First-principles data

Crystal; Space group; System; measured; Theory; Remark; Atomic volume [Å^3/atom]
Na3TeF; Pm-3m; +1.2% uniaxial strain along [111]; -; r2SCAN+D4; -; 20.3
In2 Se1 Te1; P1; -; -; SevenNet-l3i5+D3(BJ) (machine-learned potential); -; 29.0
potassium lead selenide (K3PbSe3); C2/m; -; -; GGA-PBEsol; -; 34.2
Rb4SSe; P4/mmm; +1% biaxial strain in the (001) plane; -; vdW-DF-cx; -; 40.7
Ag-Zn compound Ag2Zn; I4/mmm; +1.2% (100) biaxial strain; -; MACE-MPA-0 (machine-learned potential); doubtful: it relaxed to a cell whose proportions differ from the given one's by over 8%; 16.9
Ga2AlPAs2; I-4m2; +0.8% biaxial strain in the (001) plane; -; BEEF-vdW; -; 23.1
V-Mo-Co compound VMo2Co9; P-3m1; -; -; r2SCAN meta-GGA; -; 11.0
Sr-Pt-Ga compound Sr2Pt2Ga; C2/m; -; -; BEEF-vdW; -; 24.7
Co-Au-Cu-Sn compound CoAu2CuSn2; Immm; under uniaxial strain of +1.5% in the [100] direction; -; HSE06 hybrid DFT; "not the ground state; doubtful"; 18.5
iridium palladium germanide (IrPdGe4); P4/mmm; -; -; GGA-PBEsol; -; 17.4
La4Ag3Zn; P4/mmm; at 8 GPa; -; vdW-DF3-opt2; -; 23.8
BaTaO3; Pm-3m; -; -; HSE06 hybrid DFT; -; 13.6
NbWS4; Amm2; -; -; GFN1-xTB (tight binding); doubtful: it relaxed to a cell whose proportions differ from the given one's by over 8%; 16.5
Ti-Ir-Co compound Ti3IrCo2; P4/mmm; -; -; HSE06 hybrid DFT; doubtful; 14.0
gold tin bismuth antimonide (Au3Sn6BiSb2); C2/m; -; -; HSE06 hybrid DFT; -; 26.0
Cs1 I1 O4; I41/amd; -; Cs1 I1 O4 (Pnma): volume 21.20 Å³/atom (diffraction); HSE06 hybrid DFT; -; 23.3
Al4 Nb1 Rh2 Ru4 Ti1; C2/m; -; -; rev-vdW-DF2; -; 14.1
Al1 As1 P1 Y1; R3m; -; -; MS1; -; 27.2
Mg6RuIn2; P-62m; -; -; r2SCAN meta-GGA; -; 20.9
calcium magnesium tin germanide (Ca4Mg4Sn3Ge); I4mm; -; -; r2SCAN+SOC; -; 26.5
Cd-Y-Al compound CdYAl; P63/mmc; -; -; HSEsol+SOC; -; 22.3
barium bromide (Ba2Br5); Ibam; -; -; GGA-PBEsol; -; 31.3
Po2 Rb3 Ta1 Te2; Fmm2; -; -; PET-MAD-S 1.6 (machine-learned potential); -; 44.1
h-BN-type MgO; -; -; MgO (Fm-3m): volume 9.35 Å³/atom (300 K, diffraction); r2SCAN meta-GGA; -; 10.9
Mn2N; Pnnm; -; -; r2SCAN+rVV10; -; 9.9
KAgMgS2; P2/c; -; -; r2SCAN meta-GGA; -; 25.5
Ta-W-Mo compound TaWMo4; Cmmm; -3% (010) biaxial strain; -; AM05; -; 15.0
macedonite (PbTiO3); -; +3% (110) biaxial strain; unstrained PbTiO3 (P4mm): volume 12.63 Å³/atom (diffraction); MACE-MPA-0 (machine-learned potential); doubtful: it relaxed to a cell whose proportions differ from the given one's by over 8%; 15.1
Mg-Nb-Ir compound MgNb2Ir3; P4/mmm; -; -; HSE06 hybrid DFT; -; 15.5
Hf2 N1 Se1; R3m; -; -; GGA-PBEsol; -; 15.0
strontium copper oxide (SrCu2O2); I41/amd; under uniaxial strain of +2% in the [001] direction; -; r2SCAN meta-GGA; -; 14.6
potassium strontium mercury arsenide (KSrHgAs); F-43m; -; -; PET-MAD-S 1.6 (machine-learned potential); -; 29.8